Computed values

1. RbSrRhF6 (P312, No. 149): AM05 mean atomic volume 17.3 A^3/atom
2. BaZnOS (P63mc, No. 186): r2SCAN+D3(BJ) mean atomic volume 21.1 A^3/atom [experimental value: BaZnOS (Cmcm): volume = 19.47 Å³/atom (240 K, diffraction)]
3. Pb3SnS2Se2 (Cmmm, No. 65), at p = 4 GPa: PBEsol mean atomic volume 24.9 A^3/atom
4. ordered BeSe0.5S0.5 (Imma, No. 74): HSE06+D3 mean atomic volume 17.5 A^3/atom
5. CoB (Pnma), +1.6% biaxial strain in the (001) plane: HSE06 mean atomic volume 7.6 A^3/atom [experimental value: unstrained CoB (Pnma): volume = 7.86 Å³/atom (diffraction)]
6. Sc3Ag2Zn (P4/mmm, No. 123): PBEsol mean atomic volume 18.9 A^3/atom
7. ordered Ge0.4Si0.6 (Cm, No. 8): HSE06 mean atomic volume 21.1 A^3/atom
8. LiRbK2OI2 (I4mm, No. 107): r²SCAN mean atomic volume 34.5 A^3/atom
9. ordered In0.5Al0.5Bi (P-4m2, No. 115): PBEsol mean atomic volume 34.9 A^3/atom
10. Pt2Si3 (P63/mmc, No. 194): rev-vdW-DF2 mean atomic volume 16.2 A^3/atom
11. S (Cmme, No. 67), at p = 0.5 GPa: HSE06+D3 mean atomic volume 24.6 A^3/atom [experimental value: S (Fddd) at ambient pressure: volume = 25.78 Å³/atom (diffraction)]
12. Cd2HgZnSe4 (R3m, No. 160): Stillinger-Weber (force field) mean atomic volume 26.4 A^3/atom
13. Sc2Co3Ir (R-3m, No. 166): r²SCAN mean atomic volume 13.9 A^3/atom
14. Cs2AlH5 (P4/mmm, No. 123): r²SCAN mean atomic volume 19.9 A^3/atom
15. Ge2N2S (I4/mmm): HSE06 mean atomic volume 15.5 A^3/atom
16. HfVC (Pmn21, No. 31): HSE06 mean atomic volume 13.3 A^3/atom